DFT results

* delafossite CuInO2 (R-3m): DFT (PBEsol) volume 13.7 Å³/atom [expt.: volume 13.60 Å³/atom (diffraction)]
* alpha-quartz silicon(IV) oxide: SevenNet-0 (machine-learned potential) volume 13.4 Å³/atom [expt.: volume 12.58 Å³/atom (diffraction)]
* Al4Te2SeS (P3m1), under 8 GPa: PBE+D3(BJ) volume 22.6 Å³/atom
* tetragonal SiS2 (I-42d): DFT (LDA) volume 20.8 Å³/atom [expt.: volume 21.34 Å³/atom (diffraction)]
* SnGe7 (Cm), at 0.5 GPa: GFN1-xTB (tight binding) volume 25.0 Å³/atom
* Ir4CoCu4Al7 (Cmm2): DFT (LDA) volume 12.9 Å³/atom
* Hf4Zr2CS5 (Cm): DFT (r2SCAN) volume 16.8 Å³/atom
* Ga2SeS (P-6m2), at 2 GPa: SevenNet-0+D3(BJ) (machine-learned potential) volume 21.7 Å³/atom